{"compound": "YPd4Al", "space_group": "Cmmm", "method": "r2SCAN meta-GGA", "calculated band gap [eV]": 0.00}
{"compound": "monoclinic CuMnV₄O₁₂", "space_group": "C2", "method": "HSE06 hybrid DFT", "calculated band gap [eV]": 1.80}
{"compound": "rhombohedral PbZnF₆", "space_group": "R-3", "method": "HSE06 hybrid DFT", "calculated band gap [eV]": 4.09}
{"compound": "triclinic Rb₂AgEuF₆", "space_group": "P-1", "method": "HSE06 hybrid DFT", "calculated band gap [eV]": 2.71}
{"compound": "Gd2RuSi2", "space_group": "C2/m", "method": "HSE06 hybrid DFT", "calculated band gap [eV]": 0.00}
{"compound": "Ag3Mn3VS8", "space_group": "R-3m", "method": "HSE06 hybrid DFT", "calculated band gap [eV]": 0.00}
{"compound": "orthorhombic La₂FeN₃", "space_group": "Immm", "method": "HSE06 hybrid DFT", "calculated band gap [eV]": 0.86}
{"compound": "PbFCl-type CaIF", "method": "HSE06 hybrid DFT", "calculated band gap [eV]": 5.26}
{"compound": "triclinic Sr₅Cr₂N₇", "space_group": "P-1", "method": "HSE06 hybrid DFT", "calculated band gap [eV]": 2.16}
{"compound": "rhombohedral K₅CuSb₂", "space_group": "R-3m", "method": "GW (G0W0@r2SCAN)", "calculated band gap [eV]": 1.84}
{"compound": "Co4Ni15Zn", "space_group": "P4/mmm", "method": "r2SCAN meta-GGA", "calculated band gap [eV]": 0.00}
{"compound": "cubic ZnIn2S4", "space_group": "Fd-3m", "method": "GW (G0W0@r2SCAN)", "calculated band gap [eV]": 2.57, "experiment": "band gap = 2.0 eV (powder, UV-vis absorption edge)"}
{"compound": "Ho2LuN3", "space_group": "P-3m1", "method": "HSE06 hybrid DFT", "remark": "4f levels left out", "calculated band gap [eV]": 0.87}
{"compound": "C26H10F8", "space_group": "P-1", "method": "HSE06 hybrid DFT", "calculated band gap [eV]": 3.17}
{"compound": "hexagonal Li₁₀AuN₃", "space_group": "P-6m2", "method": "HSE06 hybrid DFT", "calculated band gap [eV]": 0.82}
{"compound": "triclinic RbCuSbCl₆", "space_group": "P1", "method": "r2SCAN+U+rVV10", "calculated band gap [eV]": 1.38}